crystal, symmetry, case, measured, method, result
ZnBe₄Se₅, R3m, "temperature: 300, bands: hse06, carriers: holes, doping: 19", -, derived from HSE06 and from r²SCAN's bands fitted to HSE06's (with spin-orbit coupling), computed band gap with spin-orbit coupling 3.24 eV
rosiaite-type calcium metaantimonate, -, "temperature: 300, carriers: electrons, doping: 19", "band gap 5.0 eV (powder, optical)", r²SCAN's bands with HSE06's correction to the gap (with spin-orbit coupling), computed band gap with spin-orbit coupling 4.75 eV
YHSe, P6₃/mmc, "temperature: 300, carriers: holes, doping: 19", -, r²SCAN's bands with HSE06's correction to the gap (with spin-orbit coupling), computed band gap with spin-orbit coupling 2.67 eV
thorium oxide sulfide, P4/nmm, "temperature: 300, carriers: holes, doping: 19", "band gap 2.22 eV (single crystal, single-crystal optical absorption)", r²SCAN's bands with HSE06's correction to the gap (with spin-orbit coupling), computed band gap with spin-orbit coupling 1.89 eV
SrMg₂N₂, P-3m1, -, -, r²SCAN's bands with HSE06's correction to the gap (with spin-orbit coupling), computed band gap with spin-orbit coupling 2.95 eV
Hg₃Ta₂O₂F₈, P1, "gap: HSE06, wavelength: 589, thickness: 500", -, HSE06 (with r²SCAN's spin-orbit coupling added), computed band gap with spin-orbit coupling 2.23 eV; computed excess of the least direct gap over the band gap with spin-orbit coupling 0.04 eV
CeCu₂P₂, P-3m1, "temperature: 600, carriers: holes, doping: 21", -, DFT-r2SCAN, computed band gap with spin-orbit coupling 0.28 eV
Rb₂CuTaS₄, Fddd, "temperature: 300, bands: hse06, carriers: holes, doping: 19", -, derived from HSE06 and from r²SCAN's bands fitted to HSE06's (with spin-orbit coupling), computed band gap with spin-orbit coupling 3.01 eV